{"compound": "C15 ZrMo2", "space_group": "Fd-3m", "method": "r2SCAN+D3", "isotropic shear modulus [GPa]": 62.1, "E (polycrystalline average) [GPa]": 169, "ν_iso": 0.360, "C11 [GPa]": 273, "C12 [GPa]": 165, "C13 [GPa]": 165, "experiment": "shear modulus = 66.1 GPa (longitudinal and transverse sound velocities)"}
{"compound": "rock-salt SrSe", "space_group": "Fm-3m", "method": "DFT-PBE", "highest zone-center phonon frequency with LO-TO splitting [cm⁻¹]": 193, "LO phonon frequency at Γ [cm⁻¹]": 193, "experiment": "zone-centre LO phonon = 201 cm⁻¹"}
{"compound": "AlSb", "method": "optB88-vdW", "bulk modulus K [GPa]": 50, "experiment": "bulk modulus = 58.2 GPa"}
{"compound": "hexagonal Na3Sb", "space_group": "P63/mmc", "system": "on the r2SCAN+rVV10 structure", "method": "LC-ωPBE", "calculated smallest valence-to-conduction band separation at the same k-point [eV]": 4.94, "experiment": "band gap = 1.1 eV (hexagonal, Na3As type, n-type)"}
{"compound": "V5Ge3", "space_group": "I4/mcm", "method": "DFT-HSE06", "cell parameter a [Å]": 9.722, "c [Å]": 4.838, "experiment": "a = 9.566, c = 4.841 Å (polycrystal, powder X-ray diffraction)"}
{"compound": "YMnO3", "space_group": "P63cm", "method": "DFT-r2SCAN", "formation energy per atom [eV per atom]": -3.04}
{"compound": "K3GdF6", "space_group": "#14", "method": "r2SCAN+D3", "μ_spin(Gd) [μ_B]": 6.83}
{"compound": "Ba2YInTe5", "space_group": "#36", "method": "DFT-PBE", "formation energy per atom [eV per atom]": -1.32}